In4P2AsSb [P3m1, no. 156], -3% biaxial strain parallel to (0001), zero out-of-plane strain
functional: WC
energy relative to the unstrained cell: 24.88 meV/atom
mean in-plane stress, positive in tension: -4.661 GPa

Ti4CrC4 [I4/m]
functional: optB88-vdW+SOC
net magnetic moment: 0.23 μB/atom

IrPd [P-6m2, no. 187]
functional: PBEsol
elastic Debye temperature: 310.7 K

MgPb2Zn2Se5 [I-4m2]
functional: HISS
mean electron effective mass: 1.34 m_e

Ag2As [P4/nmm, no. 129]
functional: r2SCAN+rVV10
formation energy: 0.13 eV/atom

TiIrZnAl [F-43m, no. 216]
functional: r2SCAN
lattice constant a: 6.120 Å
density: 9.635 g/cm³
mean distance to the nearest neighbour: 2.650 Å

Ca2MgNAs [P4/mmm, no. 123]
functional: LDA
bulk modulus: 79 GPa

zinc blende ZnTe
functional: r2SCAN
volume: 28.6 Å³/atom
experimental value: volume = 28.22 Å³/atom (diffraction)

Sc3AlGeO8 [Cm]
functional: r2SCAN
static dielectric constant: 13.7

Cu3AgCl4 [I-42m, no. 121], under biaxial strain of -1.6% in the (001) plane
functional: MACE-MPA-0+D3(BJ) (machine-learned potential)
remark: without LO-TO splitting
highest zone-center phonon frequency: 241 cm-1

β-lead dioxide, +1.5% uniaxial strain parallel to [100]
functional: LDA
remark: doubtful: the cells may differ in a second way, such as a distortion that only some of them made, so their differences needn't come from the stated change
lowest optical phonon at the zone centre (negative if imaginary): 88.80 cm⁻¹

NaY2AgSe4 [P2/m, no. 10], -1% uniaxial strain parallel to [010]
functional: HSE06
lowest optical phonon at the zone centre (negative if imaginary): 18.88 cm⁻¹

GeS2 (germanium disulfide) [Fdd2, no. 43], +0.8% uniaxial strain parallel to [010]
functional: r2SCAN-L
calculated smallest direct gap: 2.668 eV

In4AlSb5 [I-4m2, no. 119]
functional: r2SCAN
elastic constant C13: 35.06 GPa
elastic constant C33: 67.05 GPa
elastic constant C44: 31.23 GPa
Poisson's ratio (Hill average): 0.275
Vickers hardness (empirical estimate): 3.669 GPa
longitudinal speed of sound in a polycrystal: 3.829 km/s

Hf2PdH2 [I4/mmm, no. 139]
functional: PBEsol
volume: 12.2 Å³/atom

MgCdZn2O4 [R3m, no. 160]
functional: PBEsol
bulk modulus: 124 GPa